Calculated properties

When LaSbOSe2 (space group P4/nmm) is calculated with PBE, the lattice constant a is 4.102 Å, the lattice constant c is 14.69 Å, the crystallographic density Dx is 5.841 g/cm³, the average nearest-neighbor distance ⟨dNN⟩ is 2.572 Å and the shortest nearest-neighbor distance is 2.395 Å. As measured, it has a = 4.143, c = 14.345 Å (powder, X-ray diffraction).
We ran MEAM (force field) on L10 FePd (space group P4/mmm) and found that its V/N is 14 Å3/atom.
We ran PBEsol on InGaPSb(112̄0) (space group R3m) (d_slab = 4.2 Å) and found that its average nearest-neighbor distance ⟨dNN⟩ is 2.431 Å, its height difference between the highest and lowest nuclei in the film is 2.883 Å and its shortest nearest-neighbor distance is 2.318 Å.
When the (11-20) surface of AgGaO2 (space group P3m1) (7.8 Å film) is calculated with SevenNet-0 (machine-learned potential), the specific surface energy is -0.2 J/m^2.
We ran r2SCAN on a neutral interstitial hydrogen atom in TaWN₂ (space group Pmm2) (24 atoms per supercell) and found that its maximum host-atom displacement is 0.074 Å.
When a neutral bromine vacancy in B1 CsBr (32 atoms per supercell) is calculated with PBEsol, the mean outward displacement of first-shell atoms from the defect site is 0.024 Å and the maximum host-atom displacement is 0.024 Å.
When ordered Ge₁.₅Si₁.₅N₄ (space group R3̄m) is calculated with PBEsol, the formation enthalpy is -0.7 eV atom⁻¹.
When a neutral Pt vacancy (10-fold site) in NbPt2Si3 (space group Pmc21) (24-atom cell) is calculated with LDA, the N(E) within ~0.4 eV of EF is 0.367 states/eV per atom.
We ran PBEsol on Au₂InGa₂(0001) (space group P6₃/mmc) (d_slab = 6.4 Å) (remark: doubtful: the k-mesh, or the interpolation on it, may be too coarse) and found that its WF is 4.2 eV.
When TaWMo2Si8 (space group Pmmm) is calculated with r2SCAN, the N(E) within ~0.4 eV of EF is 0.203 states/eV per atom.
We ran PBE+D3 on C14 Laves phase KAu2 (space group P63/mmc) (remark: doubtful: it includes the strain energy of another functional's geometry) and found that its formation enthalpy is -0.1 eV atom⁻¹.
When LiF(110) (d_slab = 10.1 Å) is calculated with HSE06@PBE, the calculated direct gap Eg,dir is 8.041 eV. Measurements on bulk LiF (Fm-3m) find a band gap of 13.7 eV (single crystal, direct).
We ran r2SCAN on Y2Sc2InGa2N7 (space group Imm2) (remark: doubtful: the cell and its end members may not have kept one structure) and found that its mixing energy relative to Y₂Sc₂In₃N₇ and Y₂Sc₂Ga₃N₇ in the Imm2 structure is 2.650 meV atom⁻¹.
We ran PBE on TlBiSe₂(112̄0) (space group R3̄m) (d_slab = 10.8 Å) and found that its CBM depth below vacuum is 4.3 eV.
When tetragonal WSi₂(110) (space group I4/mmm) (d_slab = 4.6 Å) is calculated with PBE, the specific surface energy is 2.2 J/m^2.
When Ti₂N₂S (space group Cmc2₁) is calculated with PBEsol, the V/N is 18 Å3/atom.
When Na3In2CoO6 (space group C2/m) is calculated with PET-OMat-S (machine-learned potential), the shear sound speed (polycrystalline) is 3.368 km s⁻¹ and the Debye temperature from elastic wave velocities is 486.6 K.
We ran PBEsol+D3(BJ) on ordered Mg₀.₂₅Zn₀.₇₅O(010) (space group Amm2) (d_slab = 7.9 Å) (remark: doubtful: it includes the strain energy of another functional's geometry) and found that its specific surface energy is 3.0 J/m^2.
When a neutral silicon vacancy (site 1 of 10) in SnGeSi₁₀ (space group Cm) (36-atom cell, μi = μi(pure element)) is calculated with WC (remark: doubtful: it includes the strain energy of another functional's geometry), the energy of formation is 2.3 eV.
We ran PBEsol on ordered Sn₀.₅Si₀.₅O₂(100) (space group Pmn2₁) (d_slab = 8.9 Å) and found that its average nearest-neighbor distance ⟨dNN⟩ is 1.813 Å, its height difference between the highest and lowest nuclei in the film is 8.241 Å and its shortest nearest-neighbor distance is 1.643 Å.
We ran PBE+D3 on hexagonal La₂O₂S (space group P3̄m1) (remark: doubtful: it includes the strain energy of another functional's geometry) and found that its formation enthalpy is -3.2 eV atom⁻¹. As measured, it has a formation enthalpy of -1724 kJ/mol (powder, average of compiled experimental values).
When neutral nitrogen on the carbon site in Zr₃CN₂ (space group I4/mmm) (30-atom cell, μi = μi(pure element)) is calculated with PBE, the energy of formation is -1.5 eV.
When ordered Ge₂.₅Si₀.₅C (space group P3m1) is calculated with PBE+D3(BJ), the N(E) within ~0.4 eV of EF is 0.128 states/eV per atom.
We ran PBEsol on In2Al2AsSb3 (space group Amm2) (remark: doubtful) and found that its Debye temperature from elastic wave velocities is 232.0 K.
We ran PBEsol on a (110) film of TiO2 (about 8 Å thick) and found that its lattice constant a is 5.335 Å, its b-axis lattice constant is 5.470 Å, its average nearest-neighbor distance ⟨dNN⟩ is 1.825 Å and its thickness d from the bottommost to the topmost atom is 6.990 Å.
We ran PET-OMat-S (machine-learned potential) on Si₂CGe (space group P3m1) and found that its formation enthalpy is 0.4 eV atom⁻¹.
We ran PBE+D3(BJ) on In8Te3Se3S2 (space group P3m1) and found that its lattice constant a is 4.095 Å and its lattice constant c is 33.58 Å.
When neutral palladium on the platinum site in L12 Pd₃Pt (32 atoms per supercell) is calculated with PBEsol, the N(E) within ~0.4 eV of EF is 1.563 states/eV per atom.
We ran LDA on ω-Zr(0001) (d_slab = 14.5 Å) and found that its WF is 3.7 eV. Experiment gives Zr (P63/mmc) a work function of 4.12 eV (thermionic emission).
We ran r2SCAN on niobium incorporated on the titanium sublattice in NaLaTi₂O₆ (space group I4̄2m) (doped with 25% niobium) and found that its lattice constant a is 5.475 Å, its lattice constant c is 7.881 Å, its ⟨d⟩ from the doped site to its 6 NNs is 1.985 Å and its volume change per atom is 2.471 %.
When P substituting for B in TiB (space group Pnma) (1 in 16) is calculated with PET-MAD-S 1.6 (machine-learned potential), the ΔE_sub is -0.8 eV.
We ran r2SCAN on CSi₃(112̄0) (space group R3m) (d_slab = 6.8 Å) and found that its specific surface energy is 1.1 J/m^2.